Benchmark for Ba2EuCl7 (P21/c)

Volume
- calculated, r2SCAN+rVV10: 27.89 Å³/atom
- experiment: 28.01 Å³/atom (293 K, diffraction)